SmAg2Ge2 (I4/mmm): calculated and measured properties

Lattice constant c: expt.: 11.045 Å (powder X-ray diffraction of crushed crystals); 11.055 Å (single crystal, 295 K, single-crystal X-ray diffraction) | calculated: PBEsol 10.81 Å
Lattice constant a: expt.: 4.231 Å (single crystal, 295 K, single-crystal X-ray diffraction); 4.226 Å (powder X-ray diffraction of crushed crystals) | calculated: PBEsol 4.283 Å